DFT (PBE) predicts that tetragonal RuTiSr2O6 [I4/m] (in the Sr2ZrRuO6 lattice) has a density of states within about 0.2 eV of the Fermi level of 0.257 states/eV per atom, a spin polarisation near the Fermi level of -90.38 % and a largest spin moment on one atom of 1.385 μB. PET-OMAD-S (machine-learned potential) gives NaCl-type mercury sulfide (initially in the B1 phase) (remark: doubtful: it includes the strain energy of another functional's geometry) an energy relative to the Cmcm structure of -90.30 meV/atom. DFT (PBE) predicts that monoclinic PbCu2O2 [C2/c] (+4.5% shear deformation between [100] and [010]) has an energy relative to the unstrained cell of 1.419 meV/atom and a shear stress of 0.681 GPa. SevenNet-l3i5 (machine-learned potential) predicts that tetragonal NbTaLi2S6 [P4/m] has a volume of 20.6 Å³ per atom. DFT (r2SCAN) predicts that orthorhombic NiMnCoO4 [Imma] has a largest spin moment on one atom of 3.080 μB. GLLB-SC predicts that trigonal ordered Mg0.5Zn0.5O [P3m1] ((0001) plane strained biaxially by +2.4%, remaining dimensions unchanged) has a calculated smallest direct gap of 3.738 eV. As measured, Mg0.5Zn0.5O (alloy, P63mc) has a band gap of 4.5 eV (film). DFT (PBEsol) gives rhombohedral Ga2Sc2YN5 [R-3m] a density of 5.823 g/cm³, a mean distance to the nearest neighbour of 2.209 Å, a lattice constant a of 3.186 Å, a lattice constant c of 37.78 Å and a mean distance from the Ga site to its 6 nearest neighbours of 2.179 Å. DFT (PBE) gives α-zinc orthovanadate (biaxially strained by +2.4% in the (100) plane) a volume of 11.9 Å³ per atom. DFT (PBEsol) gives orthorhombic Ge2Si [Imm2] a hole mass (harmonic mean over directions) of 0.113 m_e. DFT (r2SCAN) predicts that orthorhombic ordered ZnSe0.6Te0.4 [Imm2] (uniaxially strained by +1% along [001]) has a volume of 25.0 Å³ per atom. DFT (PBEsol) gives Au6CdZrSe6 [R3] (+1.5% biaxial strain in the (0001) plane) an energy relative to the unstrained cell of 0.711 meV/atom and a mean in-plane stress, positive in tension of 0.385 GPa. DFT (PBEsol) gives fluorite TiO2 [Fm-3m] (remark: doubtful: it includes the strain energy of another functional's geometry) a formation energy of -2.89 eV per atom. Experimentally, TiO2 (rutile, P42/mnm) has a formation enthalpy of -944 kJ/mol (298 K). DFT (LDA) predicts that trigonal PbSi2C2Sn [P3m1] (remark: doubtful: it includes the strain energy of another functional's geometry) has a formation energy of 0.07 eV per atom. AM05 predicts that cubic CdCu [Pm-3m] (in the CuZn lattice) has a density of states within about 0.2 eV of the Fermi level of 0.218 states/eV per atom and a mean Fermi velocity of 14.87 10⁵ m/s. DFT (PBE) predicts that tetragonal Pb4PtRh [I422] (+2.25% shear deformation between [001] and [110]) has a mean distance to the nearest neighbour of 2.963 Å, a shortest distance from Pb to its first shell of neighbours of 2.961 Å and a longest distance from Pb to its first shell of neighbours of 3.753 Å. DFT (PBEsol) predicts that trigonal AlGaCu2O4 [P-3m1] (biaxially strained by +3% in the (0001) plane) has a volume of 11.1 Å³ per atom.